CuTa<sub>2</sub>O<sub>6</sub>(1 0 0) (P-1), 3.6 Å film / DFT (r2SCAN) (remark: not the ground state) / surface energy γ: 0.77 J m⁻²
B2 YAl(1 1 0), 5.0 Å film / hybrid DFT (HSE06) / DOS near E<sub>F</sub> (about ±0.2 eV): 0.448 states/eV per atom
Zr<sub>2</sub>MoGe<sub>2</sub> (P4/mbm) / r²SCAN+SOC / theoretical bandgap energy: 0.00 eV
FeCoRh<sub>2</sub>As<sub>4</sub> (Cc) / hybrid DFT (HSE06) / theoretical bandgap energy: 0.00 eV
HgSnS (P-1), neutral S interstitial, 36-atom cell / MS0 / theoretical energy of the lowest unoccupied state relative to the highest occupied state: 0.000 eV
YSeO3F (P21/m) / DFT (PBEsol) / cell volume per atom: 16.5 A^3/atom
Ti<sub>8</sub>Al<sub>3</sub> (C2/m), zinc replacing aluminum (next to 12 Ti), 1 in 9 / DFT (r2SCAN) / lattice parameter along the a axis: 9.355 Å / cell parameter along the b axis: 3.911 Å / lattice parameter c: 10.23 Å / mean dopant–neighbour distance over the 12 closest atoms: 2.864 Å / relative variation of the volume per atom: -0.395 %
Ag<sub>2</sub>ZnCl<sub>4</sub> (I-4), selenium replacing chlorine, 12.5% Se / PBEsol+D3 (remark: doubtful: the cells may differ in a second way, such as a distortion that only some of them made, so their differences needn't come from the stated change) / largest atomic spin magnetic moment: 0.273 Bohr magnetons
MgPd<sub>6</sub>Ga<sub>8</sub>, thin (10-11)-oriented layer, about 12 Å thick (on the ordered crystal's own axes), with Sn for the outermost Ga / DFT-LDA / work function φ: 4.60 eV
Bi<sub>3</sub>AsSe<sub>3</sub> (P2<sub>1</sub>/m) / rSCAN / theoretical maximum bandgap in the neighbourhood of the Fermi energy: 0.715 eV / theoretical energy of the lowest unoccupied state relative to the highest occupied state: 0.715 eV
Sc<sub>4</sub>O (Pm-3m), tungsten replacing scandium (12-fold site), 1 in 32 / MS-B86bl (remark: doubtful: it includes the strain energy of another functional's geometry) / substitution energy: 0.39 eV
In<sub>2</sub>AsSb(1 1 0) (Pmc2<sub>1</sub>), 3.9 Å film / hybrid DFT (HSE06) / theoretical bandgap energy: 1.90 eV; vs observed: InAs0.50Sb0.50 (alloy, zinc blende, F-43m): band gap = 0.11 eV (film, 5 K, magneto-infrared transmission)